DFT results

formula  symmetry  case  experimental value  functional  result
tetragonal SrPbGe2O6  P4/mmm  -  -  DFT (PBEsol)  D(E) averaged from about 0.2 eV below to about 0.2 eV above EF 0.009 states/eV per atom
BaCl2  Pnma  -0.75% biaxial strain in the (100) plane  unstrained BaCl2 (Pnma): volume = 29.24 Å³/atom (diffraction)  DFT (PBEsol)  V/N 28.0 Å³ per atom